DFT results

## NbTi3Si2Ge2 [Pmmm], +0.75% uniaxial strain along [001]
DFT (PBE) results
density of states within about 0.2 eV of the Fermi energy: 0.633 states/eV per atom
E_strained − E_unstrained: 0.415 meV atom⁻¹
axial stress under uniaxial loading (tensile positive): 0.936 GPa

## cobalt nickel silicide (Co2NiSi6) [P-3m1], -1.5% biaxial strain in the (0001) plane
DFT (PBEsol) results
unit cell dimension a: 3.702 angstrom
c: 9.348 angstrom
crystallographic density D_x: 5.164 g/cc
nearest-neighbor distance averaged over all atoms: 2.275 angstrom
shortest Ni–neighbor distance in the first coordination shell: 2.295 angstrom
first-shell Ni bond distance (max.): 2.363 angstrom

## ordered Ge0.3Si0.7 [Cm], -1.2% uniaxial strain along [100]
HSE06@PBE results
calculated VBM–CBM gap: 0.9 eV
measured: Ge0.3Si0.7 (alloy, amorphous): optical gap 1.5 eV (film, hydrogenated (a-SiGe:H), Tauc plot)

## ordered Mg2Sn0.5Si0.5O4 [P2/m], at 3 GPa
DFT (PBE) results
hole effective mass m_h* harmonically averaged over directions: 1.482 m₀

## ZrSnGe4Si2O16 [Cm], -2.4% uniaxial strain along [001], other dimensions held
SevenNet-0 (machine-learned potential) results
E_strained − E_unstrained: 7.536 meV atom⁻¹
axial stress under uniaxial loading (tensile positive): -10.26 GPa

## silver thiophosphate [Pmn21], +1.2% biaxial strain in the (001) plane
DFT (PBEsol) results
volume per atom: 21 Å³ per atom
measured: unstrained Ag3PS4 (Pmn21): volume 21.32 Å³/atom (diffraction)

## ilmenite-type MgGeO3 [R-3]
rigid-ion Morse (force field) results
modulus of rigidity (Hill average): 91.36 GPa
Young's modulus (Voigt–Reuss–Hill average): 235.9 GPa
C11: 379.0 GPa
C12: 145.8 GPa
C13: 89.96 GPa
C33: 304.4 GPa

## ordered Ba0.5Ca0.5Sb2 [Pm]
PET-OMAD-S (machine-learned potential) results
volume per atom: 31 Å³ per atom

## alpha-molybdenum disilicide, +1.5% biaxial strain in the (110) plane, other dimensions held
MACE-MPA-0 (machine-learned potential) results
remark: without LO-TO splitting
highest Γ-point phonon frequency: 371 cm-1
measured: unstrained MoSi2 (I4/mmm): highest zone-centre phonon 440 cm⁻¹ (Raman scattering)

## Rh-Ni-Al compound RhNiAl2 [P4/mmm], -1.2% biaxial strain in the (001) plane
DFT (PBE) results
density of states within about 0.2 eV of the Fermi energy: 0.394 states/eV per atom
average Fermi velocity: 5.035 10⁵ m/s

## manganese indium oxide (Mn2InO4) [Fd-3m]
PBE+U results
maximum site-projected spin moment: 4.370 μ_B

## Au-Zn compound AuZn [Fd-3m], on the lattice of LiZn
PET-OMat-S (machine-learned potential) results
lowest q = 0 optical phonon frequency ν_opt (minus sign if imaginary): 136.5 cm-1

## Sc4O3S3 [P2/m], at 12 GPa
hybrid DFT (HSE06) results
calculated smallest valence-to-conduction band gap at the same k-point: 0.665 eV

## indium gallium phosphide (In2GaP3) [Imm2]
PET-OMat-S (machine-learned potential) results
remark: without LO-TO splitting
highest Γ-point phonon frequency: 348 cm-1

## Be3ZnS2Se2 [R3m]
DFT (PBEsol) results
hole effective mass m_h* harmonically averaged over directions: 0.426 m₀

## scandium strontium vanadium oxide (ScSr2VO6) [P4/mmm]
DFT (PBE) results
volume per atom: 13 Å³ per atom

## monoclinic copper germanium sulfide
DFT (PBEsol) results
unit cell dimension a: 6.384 angstrom
unit cell dimension b: 11.13 angstrom
c: 6.417 angstrom
crystallographic density D_x: 4.565 g/cc
nearest-neighbor distance averaged over all atoms: 2.239 angstrom
conventional-cell β: 109.2 °
measured: a = 5.3 Å (on the paper's own axes), density 4.36 g/cm³

## potassium arsenide [Fm-3m], +2% biaxial strain in the (110) plane, other dimensions held
DFT-LDA results
E_strained − E_unstrained: 3.264 meV atom⁻¹
average in-plane stress (σ_xx + σ_yy)/2 (tensile > 0): 0.827 GPa

## zinc blende ZnS [F-43m], +0.5% biaxial strain in the (111) plane
CHGNet 0.3.0 (machine-learned potential) results
E_strained − E_unstrained: 0.229 meV atom⁻¹
average in-plane stress (σ_xx + σ_yy)/2 (tensile > 0): 0.416 GPa

## Pb2SiGe3 [Cm]
PET-OMat-S (machine-learned potential) results
lowest q = 0 optical phonon frequency ν_opt (minus sign if imaginary): 37.08 cm-1

## FeIrMn2 [Fm-3m], +1% uniaxial strain along [001]
DFT-LDA results
volume per atom: 12 Å³ per atom

## strontium iron titanium oxide (SrFe2TiO6) [R3]
rigid-ion Morse (force field) results
volume per atom: 11 Å³ per atom

## ordered AlP0.5As0.5 [Cm], at 6 GPa
PBE0 results
calculated smallest valence-to-conduction band gap at the same k-point: 3.037 eV

## SbVSe4 [P-6m2], -2% biaxial strain in the (0001) plane
PBE+D3(BJ) results
volume per atom: 22 Å³ per atom

## monoclinic zirconia
WC results
volume per atom: 12 Å³ per atom
measured: volume 11.74 Å³/atom (diffraction)

## TaSbS5 [I4mm]
AM05 results
remark: doubtful: it includes the strain energy of another functional's geometry
ΔH_f: -0.1 eV/atom

## Ti7C3N4 [I4mm], at 4.5 GPa
DFT (PBE) results
density of states within about 0.4 eV of the Fermi energy: 0.308 states/eV per atom

## Y2Ni2SiTe [R3m]
PET-OMat-S (machine-learned potential) results
compression modulus: 85 GPa

## CdHg3Zn2O6 [P3m1]
SevenNet-l3i5 (machine-learned potential) results
volume per atom: 16 Å³ per atom

## In2PI [P-6m2]
rev-vdW-DF2 results
remark: doubtful
CBM effective mass: 1.65 m₀

## Ga-Al compound GaAl2 [P-3m1], +2.4% biaxial strain in the (0001) plane
BLYP results
remark: doubtful
E_strained − E_unstrained: 3.537 meV atom⁻¹

## tungsten vanadium nitride (WVN2) [Pmma]
PET-OMat-S (machine-learned potential) results
volume per atom: 10 Å³ per atom